formula, space group, system, method, remark, result, experimental value
HfGe2SiO8, Cmm2, -, GGA-PBEsol, without LO-TO splitting, maximum zone-center phonon frequency (no LO-TO splitting) 855 cm-1, -
titanium orthosilicate (TiSiO₄), Cmmm, ε_biax = +0.5% in the (001) plane, rigid-ion Morse (force field), without LO-TO splitting, maximum zone-center phonon frequency (no LO-TO splitting) 945 cm-1, -
ilmenite-type magnesium metastannate, -, -, optB88-vdW, -, computed band-gap energy 2.85 eV, "MgSnO3 (phase not stated): optical gap 3.38 eV (film, direct allowed, spray-deposited from 1:1 Mg:Sn solution, annealed at 500 C, Tauc plot)"
Fe3PtCo, P4mm, -, GGA-PBE, -, computed band-gap energy 0.00 eV, -
zinc-blende aluminium arsenide, -, "-3% (001) biaxial strain, out-of-plane dimension fixed", GGA-PBE, without LO-TO splitting, maximum zone-center phonon frequency (no LO-TO splitting) 374 cm-1, "unstrained AlAs (zinc blende, F-43m): highest zone-centre phonon 363 cm⁻¹ (Raman)"
Ti₂NiSn, Ama2, -, PET-OMat-S (machine-learned potential), -, mean atomic volume 16.5 Å³/atom, -
SnZnTe₂, -, two-dimensional crystal, GGA-PBE, doubtful, IP 5.67 eV, -
NbWMoSi₆, Fmm2, ε_biax = +1.2% in the (001) plane, GGA-PBEsol, -, computed band-gap energy 0.00 eV, -
scrutinyite-type tin(IV) oxide, -, -, MACE-MPA-0 (machine-learned potential), -, mean atomic volume 12.3 Å³/atom, SnO2 (P42/mnm): volume 11.91 Å³/atom (diffraction)
RbPb2O6I, Fm-3m, -, HSE06@PBE, -, "computed direct gap Eg,dir 3.410 eV", -
ordered Ta₀.₂₅Nb₀.₇₅P, C2, -, GGA-PBEsol, -, length of lattice vector a 4.692 Å; b 11.28 Å; unit cell dimension c 4.692 Å; theoretical density 7.807 g cm⁻³; mean nearest-neighbour (NN) spacing 2.514 Å; interaxial angle β in the conventional cell 90.09 deg, -
ordered Cd₀.₅Zn₀.₅O, R3m, P = 6 GPa, GGA-PBEsol, -, lowest optical phonon frequency at Γ (imaginary shown as negative) 46.12 cm-1, -
Na₂NiTiO₄, P2/m, ε_biax = -0.75% in the (100) plane, HSE, -, magnetic moment 0.25 μB per atom, -
BaAgVF₆, P3̄1c, -, PBE+U, -, largest local magnetic moment (spin contribution) 1.900 μB, -
MnC2O6, P21/c, -2.4% biaxial strain in the (001) plane, r²SCAN+D3(BJ), -, largest local magnetic moment (spin contribution) 2.998 μB; E_strain 1.378 meV/atom; mean in-plane stress (negative in compression) -0.491 GPa, -
MgCd₅S₆, P31m, -, GLLB-SC, -, hole effective mass (harmonic mean over directions) 0.511 mₑ, -
Cd₃S₂Se, P3̄m1, "+1.5% (101̄0) biaxial strain, out-of-plane dimension fixed", GGA-PBE, doubtful: it includes the strain energy of another functional's geometry, E_strain -11.82 meV/atom, -
cubic Laves phase HfMo₂, -, +1% strain applied along the [110] axis, r²SCAN, -, mean atomic volume 18.0 Å³/atom, unstrained HfMo2 (Fd-3m): volume 17.97 Å³/atom (diffraction)
HfPtS₄, P2/m, -, LDA, -, me* 0.43 mₑ, -
cubic SrTiO3, Pm-3m, +0.5% biaxial strain in the (001) plane, GW (G0W0@PBE), -, "computed direct gap Eg,dir 3.541 eV", "unstrained SrTiO3 (cubic perovskite, Pm-3m): smallest direct gap 3.75 eV (Γ-Γ)"
hcp elemental cadmium, -, -, GGA-PBEsol, -, mean atomic volume 21.2 Å³/atom, volume 21.59 Å³/atom (diffraction)
HfSiC₂, P3m1, -, r²SCAN, -, hole effective mass (harmonic mean over directions) 0.926 mₑ, -
rock-salt titanium(III) nitride, -, applied [001]–[110] shear of +4.5%, PET-MAD-S 1.6 (machine-learned potential), -, E_strain 7.135 meV/atom; shear stress 5.378 GPa, -
chalcopyrite zinc germanium diphosphide, I4̄2d, +1% strain applied along the [001] axis, r²SCAN+D3(BJ), -, hole effective mass (harmonic mean over directions) 0.212 mₑ, "unstrained ZnGeP2 (chalcopyrite, I-42d): hole mass 0.5 m_e"
KSrCO₃F, P6̄m2, "+1.5% uniaxial deformation along [0001], cell otherwise fixed", r²SCAN, -, lowest optical phonon frequency at Γ (imaginary shown as negative) 72.51 cm-1; mean electronic dielectric constant ε∞ 2.235; long-wavelength refractive index n∞ averaged over polarisation directions 1.495; ne − no -0.109, "unstrained KSrCO3F (P-6m2): size of the birefringence 0.1117 (at 532 nm, refractive indices measured at five wavelengths)"
BaSrHfSnO6, Pmmm, -, r²SCAN+rVV10, -, me* 0.36 mₑ, -
Sn5Si3, P3m1, -0.75% biaxial strain in the (0001) plane, GFN1-xTB (tight binding), -, E_strain 0.821 meV/atom; mean in-plane stress (negative in compression) -0.579 GPa, -
Na₃NbO₈, I4̄2m, ε_biax = -2% in the (001) plane, GGA-PBE, -, me* 1.28 mₑ, -
ordered GeS₀.₅Se₀.₅, Pmn2₁, -, LDA, -, bulk modulus B0 41 GPa, -
Sr₂ScTaO₆, P4/mmm, applied [110]–[001] shear of +1.8%, GGA-PBE, -, E_strain 0.907 meV/atom; shear stress 1.197 GPa, -
w-aluminium nitride, -, -, PET-OMat-S (machine-learned potential), -, stiffness matrix element C44 110.5 GPa; Poisson's ratio from the Hill-averaged bulk and shear moduli 0.233; Vickers hardness HV from an empirical formula 18.59 GPa; polycrystalline longitudinal sound velocity 10.51 km/s; transverse wave speed cT in a polycrystalline solid 6.202 km/s; elastic Debye temperature θD 930.4 K, "C44 118 GPa, Poisson's ratio 0.26, Knoop hardness 1230 kgf/mm² (hexagonal, load 1 kgf), longitudinal speed of sound 11.27 km/s, transverse speed of sound 6.36 km/s, Debye temperature 967 K (from elastic constants, from the measured elastic constants of Gerlich)"
WHfS3Te, P3m1, at 0.5 GPa, PBE+D3(BJ), -, mean atomic volume 20.6 Å³/atom, -